First-principles data

r2SCAN+U run on manganotapiolite (MnTa2O6) finished: average volume per atom = 11.8 A^3/atom; vs observed: MnTa2O6 (Pbcn): volume = 11.71 Å³/atom (diffraction)
DFT-r2SCAN run on tetragonal ZrAg2 (#139) finished: average volume per atom = 18.9 A^3/atom
DFT-r2SCAN run on rhombohedral TlYS2 (#166) finished: average volume per atom = 26.2 A^3/atom
r2SCAN+rVV10 run on monoclinic BiInS2 (#11) finished: average volume per atom = 26.4 A^3/atom
DFT-r2SCAN run on NdBiTe (P4/nmm) finished: average volume per atom = 31.8 A^3/atom
DFT-r2SCAN run on Ca2Cu17 (R-3m) finished: average volume per atom = 13.5 A^3/atom
DFT-r2SCAN run on monoclinic SrLaO2(O2) (#8) finished: average volume per atom = 16.6 A^3/atom
r2SCAN+rVV10 run on tetragonal Cd5OS4 (#119) finished: average volume per atom = 22.8 A^3/atom
DFT-r2SCAN run on tetragonal CaRhGe (#129) finished: average volume per atom = 20.2 A^3/atom
r2SCAN+rVV10 run on monoclinic CoSbTe (#10) finished: average volume per atom = 20.7 A^3/atom
r2SCAN+rVV10 run on monoclinic Ca2Tb3Te6 (#12) finished: average volume per atom = 32.7 A^3/atom
r2SCAN+rVV10 run on ZnTe finished: average volume per atom = 28.1 A^3/atom; vs observed: volume = 28.22 Å³/atom (diffraction)
DFT-r2SCAN run on CdInAsS (Pmn21) finished: average volume per atom = 26.9 A^3/atom
DFT-r2SCAN run on orthorhombic GdTeBr (#59) finished: average volume per atom = 37.1 A^3/atom
r2SCAN+rVV10 run on YSb3Se6 (P21/m) finished: average volume per atom = 26.9 A^3/atom
DFT-r2SCAN run on ScTi2N3 (Immm) finished: average volume per atom = 10.0 A^3/atom